{"formula": "monoclinic TcNb7Cu2O20F", "sg": "Cm", "xc": "HSE06", "calculated bandgap [eV]": 1.81}
{"formula": "hexagonal lead telluride (PbTe)", "sg": "P63/mmc", "experimental value": "PbTe (Fm-3m): volume 33.73 Å³/atom (diffraction)", "xc": "r²SCAN+rVV10", "cell volume per atom [Å³/atom]": 42.4}
{"formula": "rhombohedral HfThN2", "sg": "R-3m", "xc": "r2SCAN", "modulus of rigidity (G) [GPa]": 144, "elastic modulus [GPa]": 353}
{"formula": "rhombohedral Bi2SrO4", "sg": "R-3m", "xc": "r²SCAN+U", "cell volume per atom [Å³/atom]": 19.6}
{"formula": "cubic Co2FeMn", "sg": "Fm-3m", "xc": "r2SCAN", "ρ [g/cm^3]": 8.27, "signed distance to the hull of all other phases (positive above) [meV/atom]": 19, "cohesive energy of the solid [eV/atom]": 4.52, "total density of states (TDOS) at EF [per eV per atom]": 0.38}
{"formula": "KNaBaCu4O8", "sg": "Pmmn", "xc": "r²SCAN+U", "average surface energy of the equilibrium crystal shape [J m-2]": 0.41, "fractional area of the dominant set of symmetry-equivalent faces on the Wulff polyhedron [%]": 65, "flatness of the Wulff polyhedron": 1.54, "elongation of the equilibrium crystal shape": 2.49, "particle sphericity from the Wulff construction": 0.76, "E_f of a 5 nm nanoparticle [eV/atom]": -1.180}
{"formula": "Bi2CoIrSe2", "sg": "P21", "case": "(001) surface", "xc": "r2SCAN", "CO adsorption energy (r2SCAN) [eV]": -2.01}
{"formula": "orthorhombic AlGaIn2P4", "sg": "P2221", "xc": "r²SCAN+rVV10", "incompressibility [GPa]": 80}